Compound & Space group & Case & Functional & Remark & Result & experimental value \\
\hline
monoclinic HfSi2 & C2/c & - & MS0 & - & density of states within about 0.4 eV of the Fermi level 0.245 states/eV per atom & - \\
tetragonal ordered Mg0.25Hg0.25Zn0.5Te & I-4 & - & DFT-HSE06 & - & calculated widest gap near the Fermi level 1.714 eV; calculated gap between filled and empty levels 1.714 eV & - \\
orthorhombic ordered WS1.5Se0.5 & Imm2 & neutral H in an interstitial position, 24 atoms/cell & rVV10 & - & calculated widest gap near the Fermi level 0.587 eV; calculated gap between filled and empty levels 0.000 eV & - \\
tetragonal NbPt3Al2 & P4/mmm & (110) face, 8.0-Å-thick slab & r2SCAN+SOC & - & work function 4.69 eV & - \\
Rb2PdF2Cl2 & Pmm2 & neutral Cl interstitial, 28-atom cell, from the pure elements & DFT-r2SCAN & - & formation energy 0.64 eV & - \\
cubic Ir7Si & Fm-3m & neutral Ir-site vacancy (next to 10 Ir and 2 Si), 32 atoms/cell & DFT-r2SCAN & - & mean outward shift of the defect site's first shell of neighbours -0.035 Å; largest shift of a host atom 0.126 Å & - \\
trigonal Ta2TiC3 & P-3m1 & neutral Ti antisite on the Ta site (site 1 of 2), 48 atoms/cell & DFT-r2SCAN & - & mean outward shift of the defect site's first shell of neighbours -0.015 Å; largest shift of a host atom 0.019 Å & - \\
Pd9Ni2Te & P4/mmm & - & DFT-PBEsol & - & density of states within about 0.4 eV of the Fermi level 1.339 states/eV per atom; spin polarisation near the Fermi level -29.03 %; largest spin moment on one atom 0.702 μB & - \\
tetragonal Cs2CuAuI6 & I4/mmm & (100) face, 12.1-Å-thick slab & r2SCAN+D4 & - & electron affinity 4.99 eV & - \\
trigonal Ba2SrFeSn2O9 & P3m1 & - & DFT-HSE06 & - & formation energy -2.12 eV per atom & - \\
trigonal Hf2Zr2NbS10 & P3m1 & P atom occupying a S lattice site (site 4 of 10), substituted fraction x = 1/30 & rVV10 & - & density of states within about 0.4 eV of the Fermi level 0.292 states/eV per atom & - \\
tetragonal CaMg5Y4 & P4/mmm & (101) face, 11.1-Å-thick slab & DFT-PBEsol & - & calculated band gap 0.00 eV & - \\
tetragonal Cu3SbTe4 & I-42m & - & DFT-PBEsol & - & volume 27.2 Å³ per atom & - \\
Ba7BiSb2O2 & I4/mmm & neutral O vacancy, 24-atom cell, from the pure elements & MACE-MPA-0 (machine-learned potential) & - & formation energy 6.01 eV & - \\
rhombohedral Sn4Bi2P & R-3m & (10-11) face, 11.0-Å-thick slab & DFT-PBEsol & - & density of states within about 0.2 eV of the Fermi level 0.465 states/eV per atom & - \\
rhombohedral LiLuTe2 & R-3m & (11-20) face, 10.5-Å-thick slab & DFT-r2SCAN & - & electron affinity 3.58 eV & - \\
orthorhombic Cd3SeTe2 & C222 & As atom occupying a Te lattice site (site 2 of 3), with 25% arsenic & DFT-r2SCAN & - & lattice constant a 6.283 Å; lattice constant b 19.49 Å; lattice constant c 6.216 Å; mean distance from the doped site to its 4 nearest neighbours 2.623 Å; change in volume per atom -3.942 % & - \\
monoclinic Au4Ag3CdIn & Cm & - & DFT-r2SCAN & - & density of states within about 0.4 eV of the Fermi level 0.289 states/eV per atom; shear modulus (Hill average) 21.71 GPa; Young's modulus (Hill average) 61.26 GPa; Poisson's ratio (Hill average) 0.411; longitudinal speed of sound in a polycrystal 3.240 km/s; transverse speed of sound in a polycrystal 1.260 km/s & - \\
Cs2CdGeTe4 & I-42m & - & DFT-PBEsol & - & volume 36.9 Å³ per atom & - \\
FeCoSi & Pnma & (010) surface, 3.7 Å film & DFT-PBEsol & - & mean distance to the nearest neighbour 2.373 Å; distance between the film's outermost nuclei 2.227 Å; shortest distance between two atoms 2.359 Å & - \\
rhombohedral RbErO2 & R-3m & - & MS1 & - & largest spin moment on one atom 2.883 μB & - \\
trigonal TaNbSi3C5 & P3m1 & neutral Ta antisite on the Nb site, 40 atoms/cell & r2SCAN+rVV10 & - & density of states within about 0.4 eV of the Fermi level 0.299 states/eV per atom & - \\
hexagonal Sr3AuIn3Ge2 & P-62m & - & DFT-r2SCAN & - & lattice constant a 7.613 Å; lattice constant c 4.676 Å; density 6.719 g/cm³; mean distance to the nearest neighbour 3.024 Å; shortest distance between two atoms 2.938 Å & - \\
orthorhombic Ag2GeS3 & Imm2 & - & OFR2 & doubtful: it includes the strain energy of another functional's geometry & formation energy -0.25 eV per atom & Ag2GeS3 (Cmc21): formation enthalpy -198 kJ/mol (298 K, EMF) \\
tetragonal RbAuC2 & P4/mmm & neutral Cu in an interstitial position, 32 atoms/cell & DFT-r2SCAN & doubtful & net spin moment of the cell 0.295 μB; largest spin moment on one atom 0.007 μB & - \\
Fe3Ga & Pm-3n & - & DFT-PBEsol & - & density of states within about 0.4 eV of the Fermi level 0.735 states/eV per atom; spin polarisation near the Fermi level -5.18 %; largest spin moment on one atom 2.223 μB & Fe3Ga (Fm-3m): ordered moment 1.7 μB (for Fe) \\
GeSSe & - & As substituting for Se in a sheet, 8.33% As & DFT (LDA) & - & calculated gap between filled and empty levels 0.000 eV & - \\
monoclinic Hg7SeTe6 & Cm & neutral Hg-site vacancy (site 3 of 7), 42 atoms/cell & DFT-r2SCAN & - & mean outward shift of the defect site's first shell of neighbours -0.270 Å; largest shift of a host atom 0.293 Å & - \\
monoclinic Mn2Ta2O7 & C2/m & (110) face, 10.5-Å-thick slab & DFT-HSE06 & not the ground state & surface energy 0.69 J/m² & - \\
monoclinic Sr2Ag2ZrS5 & C2/m & (010) face, 5.8-Å-thick slab & TASK & - & calculated band gap 0.77 eV & - \\
hexagonal Ti2Nb3CN4 & P-6m2 & - & DFT-PBEsol & - & density of states within about 0.4 eV of the Fermi level 0.483 states/eV per atom & - \\
tetragonal Sc5CSe4 & I4/m & - & HSE03 & - & density of states within about 0.4 eV of the Fermi level 0.413 states/eV per atom & - \\